First-principles data

[PBEsol] Ag3 Au8 (C2/m, monoclinic): compression modulus = 159 GPa
[HSEsol] SrCuSeF (P4/nmm), on the lattice of SrCuSF: computed band gap = 2.95 eV [expt.: SrCuSeF (P4/nmm): optical gap 2.8 eV (at an unstated temperature, by optical transmission, on a film)]
[r2SCAN] Ba2Hg2AsSbF2 (P4mm): V/N = 25.0 Å^3/atom
[HSE06] Fe6 Ni2 Pd1 Pt1 (P4mm, tetragonal), (001) biaxial strain, ε = -3%: magnetization M = 2.07 μ_B/atom